Computed values

Within r²SCAN, molybdenum tetraboride (space group P6$_3$/mmc, no. 194) is found to have a D$_{calc}$ of 5.62 g/cm³, an atomization energy per atom of 6.34 eV atom⁻¹ and a total DOS at the Fermi energy of 0.116 per eV per atom. In the lab, it shows a density of 6.176 g/cm³.
Zr$_2$ZnN (space group Cmcm, no. 63) was studied in r²SCAN, where its formation energy per atom equals -1.1 eV atom⁻¹.
Within r²SCAN, CaZnGe (space group P6$_3$/mmc, no. 194) is found to have a localised surface plasmon Q factor (−ε$_1$/ε$_2$) for 633 nm light of 0.00, a reflectance (633 nm) of 58 % and a visible light transmittance of a film 10 nm thick of 15 %.
Li$_4$AgF$_5$ (space group C2/m, no. 12) was studied in HSE06, where its calculated minimum direct band gap equals 4.97 eV.
Within r²SCAN, K2Pb2O3 (space group R32) (remark: without LO-TO splitting) is found to have a highest phonon wavenumber at q = 0 (without LO–TO splitting) of 616 cm⁻¹.
Within HSE06, BaGeP2S6 (space group P21) is found to have a calculated band gap of 3.4 eV.
Within Boltzmann equation in PET-MAD, on a structure that the potential relaxed and DFT didn't, calcium thioaluminate (space group I422, no. 97) (temperature: 300) is found to have an off-diagonal share of the lattice thermal conductivity at 300 K in an MLIP-based BTE calculation of 9 %, a fractional four-phonon scattering rate Γ$_4$/Γ$_{tot}$ of heat-carrying phonons at 300 K from the Boltzmann transport equation (BTE) using an ML interatomic potential of 19 % and a thermal-conductivity-weighted median phonon mean free path at 300 K from the BTE with a machine-learning interatomic potential of 5.2 nm.
BaAlGe (space group P6$_3$/mmc, no. 194) was studied in PBEsol with the coupling to phonons, where its Sommerfeld coefficient equals 7.91 mJ/(mol K²).
Within r²SCAN, ReOs$_3$ (space group P6$_3$/mmc, no. 194) is found to have an atomic volume of 14 Å³/atom.
Within r2SCAN, an upper bound, NaSb$_3$F$_{10}$ (space group P6$_3$, no. 173) is found to have an energy gain from the polar distortion of 122.7 meV atom⁻¹ and an energy barrier for polarization reversal of 189.8 meV atom⁻¹.
Mg$_2$Ni (space group I4/mcm, no. 140) was studied in r²SCAN, where its formation energy per atom equals -0.1 eV atom⁻¹. In the lab, Mg2Ni (hexagonal, P6222) shows a formation enthalpy of -12.4 kcal/mol (298 K).
bismuth selenobromide (space group Pmn2$_1$, no. 31) was studied in HSE06, where its calculated band gap equals 1.9 eV. Experiment gives BiSeBr (Pnma) an optical gap of 1.5 eV (light polarised E parallel to c).
digallium pentatelluride (space group I4/m, no. 87) was studied in HSE06, where its calculated band gap equals 1.5 eV. Experimentally, Ga2Te5 (I4/m) has a smallest direct gap of 1.36 eV (film, optical absorption corrected for scattering).
Tc2Rh3 (space group R-3m) was studied in r²SCAN, where its net spin moment equals 0.0 μB/atom.
Zr$_2$CuSb$_3$ (space group P$\bar{4}$m2, no. 115) was studied in phonons alone in PBEsol, at 300 K, where its electron λ$_{mfp}$(300 K) equals 5.2 nm.
Within r2SCAN+rVV10, RbNaCrO$_4$ (space group Cmcm, no. 63) is found to have an atomic volume of 16 Å³/atom.
BaSrCaO$_3$ (space group P3m1, no. 156) was studied in r2SCAN+rVV10, where its net spin moment equals 0.0 μB/atom.
NaLi$_4$Sb$_4$ (space group Immm, no. 71) was studied in r2SCAN+rVV10, where its net spin moment equals 0.0 μB/atom.
Within r²SCAN, Al$_6$B$_{19}$O$_{30}$N$_5$ (space group R3m, no. 160) (remark: with a line 93% as strong at 842 cm⁻¹) is found to have a position of the strongest infrared absorption line in the range 770 to 1250 cm⁻¹ of 932 cm⁻¹.
Within r²SCAN, CdBO2F (space group Cmc21) is found to have a formation energy per atom of -2.3 eV atom⁻¹.
Within r2SCAN+rVV10, HgZnSiTe$_4$ (space group I$\bar{4}$, no. 82) is found to have a lowest optical phonon frequency at Γ of 42 cm⁻¹ and a maximum phonon frequency ω$_{max}$ at Γ (with NAC) of 369 cm⁻¹.
Within PBE, LiMg$_2$Zr (space group P4/mmm, no. 123) is found to have a D$_{calc}$ of 2.85 g/cm³, a signed distance to the hull of all other phases (positive above) of 50 meV atom⁻¹, an atomization energy per atom of 2.69 eV atom⁻¹ and a total DOS at the Fermi energy of 0.86 per eV per atom.
Within r²SCAN, RbNa$_2$ (space group P4/nmm, no. 129) is found to have an intrinsic (phonon-limited) resistivity along the easy transport direction at 300 K of 16.73 μΩ·cm, a maximum-to-minimum directional resistivity ratio of 1.74, a phonon contribution to the resistivity at 77 K (Ziman formula, r2SCAN meta-GGA) of 4.49 μΩ·cm, a temperature coefficient of resistivity (TCR) due to electron-phonon scattering at 300 K, calculated with r2SCAN of 0.339 % per K, an electron transport lifetime τ$_{tr}$ at 300 K (Drude model, r2SCAN) of 18.0 fs and a r2SCAN plasma frequency of 3.73 eV.
RbGa$_3$Te$_5$ (space group Cm, no. 8) was studied in the learned potential PET-MAD, at its own relaxed structure and not DFT's, where its MLIP-relaxed volume equals 34.78 Å³/atom, its formation energy from a machine learning potential at its own optimized geometries equals -0.602 eV atom⁻¹ and its ML-potential decomposition energy (negative if stable, all structures relaxed with the same potential) equals 28 meV atom⁻¹.